Computed values

Q: What does DFT (PBEsol) give for the (100) surface of η2-AlCu in C2/m (8.8 Å film)?
A: The E_vac − E_F is 4.1 eV.

As measured, TiSi2 (Fddd) has a work function of 3.95 eV.
Q: What does RPBE give for the (100) surface of C49 TiSi2 (8.9 Å film)?
A: The E_vac − E_F is 4.4 eV.

In experiments on SrF2 (Fm-3m), the ionisation energy is 10.96 eV (printed as work function, Fermi energy plus half the gap).
Q: What does rSCAN give for the (111) surface of cubic SrF2 in Fm-3m, No. 225 (6.8 Å film)?
A: The ionization potential (IP) is 8.1 eV.

Task: estimate the DFT (PBEsol) result for In3GaC6N12 in R3, No. 146.
Answer: maximum zone-centre phonon frequency ω_max of the modelled cell 2225 1/cm and alloy formation enthalpy from the R-3c parent compounds Ga2C3N6 and In2C3N6 7.436 meV/atom

Measurements on FeCoNi (alloy, Fm-3m) find a bulk modulus of 177 GPa (from single-crystal sound velocities).
Q: What does SevenNet-0 (machine-learned potential) give for FeCoNi in Imm2, No. 44?
A: The compression modulus is 123 GPa.

Experimentally, bulk MgSiN2 (wurtzite-type superstructure, orthorhombic, Pna21) has a band gap of 5.6 eV (powder, X-ray absorption and emission spectroscopy).
Task: estimate the HSE06@PBE result for the (100) surface of beta-NaFeO2-type MgSiN2 (13.2 Å film).
Answer: computed band gap 3.6 eV

Task: estimate the DFT (PBEsol) result for a neutral Al-on-As antisite in zinc-blende AlAs in F-43m (32-atom cell) (remark: doubtful: the moment doesn't fit the electron count, so bands are partly filled on this k-mesh).
Answer: M_tot per cell 1.808 μB and highest spin moment of any atom 0.133 μB

Q: What does DFT (PBEsol) give for the (001) surface of TiGeSi in C2/c (6.5 Å film)?
A: The E_vac − E_F is 4.0 eV.

Task: estimate the DFT (r2SCAN) result for Sn2Si3CGe4 in Imm2.
Answer: density of states within about 0.2 eV of the Fermi energy 0.098 states/eV per atom

Task: estimate the PBE+D3(BJ) result for the (11-20) surface of Ge3Si2C in P3m1 (5.6 Å film).
Answer: computed band gap 0.0 eV

Q: What does DFT (r2SCAN) give for GaAl2Sb3 in P3m1, No. 156?
A: The computed minimum direct band gap is 0.848 eV.

Task: estimate the optB88-vdW result for the (001) surface of Bi2O3 in P-421c (5.5 Å film) (remark: doubtful: it includes the strain energy of another functional's geometry).
Answer: surface energy σ 0.7 J/m²

Q: What does DFT-LDA give for the (001) surface of Sc2AlN3 in Immm, No. 71 (13.9 Å film)?
A: The ionization potential (IP) is 3.7 eV.

Task: estimate the DFT (PBEsol) result for the (100) surface of Nb2CO2Se in P21 (5.4 Å film).
Answer: surface energy σ 0.8 J/m²

Task: estimate the DFT-LDA result for ScGaAlInO6 in R3, No. 146.
Answer: S-wave velocity of the polycrystalline material 3.963 km s⁻¹ and elastic Debye temperature θ_D 609.9 K

Task: estimate the PW91+SOC result for the (110) surface of B2 HfRu in Pm-3m (6.8 Å film).
Answer: density of states within about 0.2 eV of the Fermi energy 0.643 states/eV per atom

Task: estimate the PET-OMat-S (machine-learned potential) result for ordered Si0.125Ge0.875 in P-43m, No. 215.
Answer: mean atomic volume 23 Å^3/atom

Q: What does DFT (r2SCAN) give for In substituting for As in Sr2CuAsO6 in Fm-3m (1 in 4) (remark: doubtful)?
A: The density of states within about 0.4 eV of the Fermi energy is 0.457 states/eV per atom.

Task: estimate the DFT (r2SCAN) result for S substituting for Se (site 1 of 4) in WMoSe2Te2 in P3m1 (1 in 12) (remark: doubtful: it includes the strain energy of another functional's geometry).
Answer: energy of substitution -0.3 eV

Q: What does PBE+D3(BJ) give for a sheet of NbWS2Se2 in Cm (1 layer)?
A: The energy of cleavage is 0.6 J/m².

Q: What does DFT (PBE) give for the (010) surface of Ta2O5 in Cmmm, No. 65 (19.7 Å film)?
A: The ionization potential (IP) is 5.6 eV.

Task: estimate the DFT (PBE) result for the (001) surface of cubic RuTe2 (6.5 Å film).
Answer: surface energy σ 0.8 J/m²

Task: estimate the PET-MAD-S 1.6 (machine-learned potential) result for the (010) surface of HfW2TiO8 in Cmmm (6.9 Å film).
Answer: surface energy σ 1.1 J/m²

Q: What does HSE06@PBE give for Ba3Sr3P4O16 in C2/m, No. 12?
A: The computed largest gap near E_F is 7.401 eV and the computed highest occupied to lowest unoccupied eigenvalue gap is 7.401 eV.

Q: What does r2SCAN+D4 give for the (0001) surface of corundum-type In2O3 in R-3c, No. 167 (9.7 Å film) (remark: doubtful: it includes the strain energy of another functional's geometry)?
A: The surface energy σ is 1.5 J/m².

Task: estimate the HSE03 result for the (010) surface of ordered GeS0.5Te0.5 in Cm, No. 8 (17.9 Å film).
Answer: ionization potential (IP) 4.8 eV

Task: estimate the DFT (PBE) result for the (110) surface of ordered PbS0.8Te0.2 in I4/m, No. 87 (6.7 Å film).
Answer: EA 3.4 eV

Q: What does PET-MAD-S 1.6+D3(BJ) (machine-learned potential) give for ordered In0.5Ga0.5Se in P6_3mc, No. 186 (remark: without LO-TO splitting)?
A: The top zone-centre optical mode is 269 1/cm.

Task: estimate the DFT (PBE) result for Cl substituting for O (site 2 of 3) in TaNb3O8 in Cmmm (1 in 16).
Answer: density of states within about 0.4 eV of the Fermi energy 0.356 states/eV per atom

Q: What does DFT (r2SCAN) give for the (100) surface of RuCoGeSi in P2_1, No. 4 (9.2 Å film)?
A: The magnetic moment is 0.1 μB per atom.

As measured, Cu2O (Pn-3m) has a volume of 12.97 Å³/atom (diffraction).
Task: estimate the SevenNet-0 (machine-learned potential) result for Cu2O in Pn-3m.
Answer: mean atomic volume 13 Å^3/atom

Task: estimate the DFT (r2SCAN) result for Ga substituting for Si in MoSi in P2_13, No. 198 (25% Ga).
Answer: unit-cell edge length a 4.898 Å, average bond length at the dopant site (13 nearest neighbors) 2.821 Å and ΔV_atom/V_atom 2.303 %